Computed values

With PBE, we obtain for monoclinic Ga$_2$S$_3$ (Cc) a lattice constant a of 11.436 Å, a lattice constant b of 6.551 Å, a lattice constant c of 7.126 Å and a cell angle β of 121.09 degrees. In experiments on it, a = 11.127, b = 6.412, c = 7.038 Å (monoclinic alpha'-Ga2S3, 300 K, powder XRD, on the paper's own axes). With PBE, we obtain for KAg2SbS4 (I-42m) a volume of 27 Å³/atom. Experiment gives it a volume of 25.01 Å³/atom (diffraction).